hybrid DFT (HSE06) predicts that SrYF5 (C2/c) has a calculated electronic band gap of 9.49 eV.
DFT (r2SCAN) predicts that Hf2Pd5Pt (Pbam) has a DOS at EF with SOC of 0.11 per eV per atom.
DFT (r2SCAN) gives Y2Pt4CuGe3 (P-4m2) an electron occupation of the 4d subshell per yttrium atom of 2.0, an EF-referenced center of mass of the occupied Y 4d partial DOS of -2.83 eV, an electron occupation of the 5d subshell per platinum atom of 9.0, an EF-referenced center of mass of the occupied Pt 5d partial DOS of -4.01 eV, an electron occupation of the 3d subshell per copper atom of 9.7 and an EF-referenced center of mass of the occupied Cu 3d partial DOS of -2.85 eV.
r2SCAN+U predicts that Ba2MnPdO6 (R-3m) has a nearest-neighbour bond length d(Mn–O) of 1.91 Å, a nearest-neighbour bond length d(Pd–O) of 2.00 Å and a nearest-neighbour bond length d(Ba–O) of 2.81 Å.
r2SCAN+rVV10 gives Na2U3Po6 (C2/m) a mean atomic volume of 36.7 Å3/atom.
DFT (r2SCAN) predicts that Pd6Al5 (Immm) has a density of states at the Fermi level of 0.33 per eV per atom.
DFT (r2SCAN) predicts that CaAuGa2 (Cmcm) has an imaginary part of the interband dielectric function at 0.5 eV of 20, an imaginary part of the interband dielectric function at 0.75 eV of 36, an imaginary part of the interband dielectric function at 1 eV of 32, an imaginary part of the interband dielectric function at 1.25 eV of 30, an imaginary part of the interband dielectric function at 1.5 eV of 24 and an imaginary part of the interband dielectric function at 2 eV of 19.
r2SCAN+U+rVV10 predicts that AgCu2PdCl6 (P-1) has a mean atomic volume of 20.6 Å3/atom.
r2SCAN+rVV10 predicts that NiPtTe2 (R3m) has a resistivity × MFP, worst axis of 18.7 ×10⁻¹⁶ Ω m².
DFT (r2SCAN) gives HfCoBC (P4/nmm) a total ms (with SOC) of 0.10 μB per formula unit.
DFT (r2SCAN) gives Mg6NiCu5 (Immm) an imaginary part of the interband dielectric function at 0.5 eV of 42, an imaginary part of the interband dielectric function at 0.75 eV of 32, an imaginary part of the interband dielectric function at 1 eV of 17, an imaginary part of the interband dielectric function at 1.25 eV of 15, an imaginary part of the interband dielectric function at 1.5 eV of 17 and an imaginary part of the interband dielectric function at 2 eV of 21.
DFT (r2SCAN) predicts that indium orthotantalate (InTaO4) (C2/m) has a bulk modulus of 176 GPa. Experimentally, InTaO4 (P2/c) has a bulk modulus of 179 GPa (powder, X-ray diffraction under pressure).
DFT (r2SCAN) predicts that Ni9Zn2Ga (P4/mmm) has a nickel 3d density of states at the Fermi energy per eV per nickel atom of 0.68, a zinc 3d density of states at the Fermi energy per eV per zinc atom of 0.026, a gallium 4s density of states at the Fermi energy per eV per gallium atom of 0.15 and a gallium 4p density of states at the Fermi energy per eV per gallium atom of 0.15.
DFT (r2SCAN) gives NiPt2Au (R-3m) a Js of 0.30 T and a spin polarization ratio at the Fermi level of -25 %.
DFT (r2SCAN) gives Ta6CrRu (I4/mmm) an ε′(633 nm) of -0.12 and an imaginary part of the relative permittivity at 633 nm of 24.
r2SCAN+U predicts that Ti15TaO32 (P-4m2) has an electric field gradient Vzz at Ta of 5.26 ×10²¹ V/m², a (Vxx − Vyy)/Vzz at the Ta site of 0.00, a Ta quadrupolar coupling constant CQ (absolute value) of 403 MHz and a maximum tantalum nuclear quadrupole resonance (NQR) frequency of 86.4 MHz.
r2SCAN+rVV10 predicts that Ag3Sc3ZrTe8 (R-3m) has an in-plane (ab) electron effective mass of 0.72 m0 and an electron mass parallel to the c-axis of 0.60 m0.
DFT (r2SCAN) predicts that Ba2Al7Ge (P-4m2) has an elastic constant C11 of 89.7 GPa, an elastic constant C12 of 36.3 GPa, an elastic constant C13 of 32.6 GPa, an elastic constant C33 of 110 GPa, an elastic constant C44 of 46.0 GPa and an elastic constant C66 of 33.8 GPa.
hybrid DFT (HSE06) gives Gd2HfO5 (C2/c) a calculated minimum direct energy gap of 6.05 eV and a calculated band gap including spin-orbit coupling of 5.89 eV.
DFT (r2SCAN) predicts that Hg3HfSe2F6 (P-3m1) has a density of states effective mass for electrons of 0.67 m0, a 300 K effective density of conduction-band states NC of 1.4e+19 per cm³, an E_CB2 − E_CB1 of 1.27 eV, an effective mass of a hole (m*h) of 3.2 m0, a valence-band density-of-states effective mass of 5.8 m0 and an effective density of states in the valence band at 300 K of 3.5e+20 per cm³.
r2SCAN+rVV10 predicts that K2LaCeS4 (P2/m) has an electron occupation of the 4f subshell per cerium atom of 1.2, a centroid of the occupied Ce 4f PDOS (E_VBM = 0) of -0.30 eV, an electron occupation of the 3p subshell per sulfur atom of 4.8 and a centroid of the occupied S 3p PDOS (E_VBM = 0) of -2.99 eV.
DFT (r2SCAN) predicts that SrPtAu2In (Imm2) has a resistivity × MFP, worst axis of 17.7 ×10⁻¹⁶ Ω m².
r2SCAN+rVV10 predicts that HgSn4Se8 (R-3m) has a R(450 nm) of 34 %, a R(550 nm) of 30 %, a R(633 nm) of 26 % and a R(650 nm) of 25 %.
DFT (r2SCAN) gives YAu8Ga2 (C2/m) an average Bader volume of Y of 14.8 Å^3, an average Bader volume of Au of 20.5 Å^3 and an average Bader volume of Ga of 12.7 Å^3.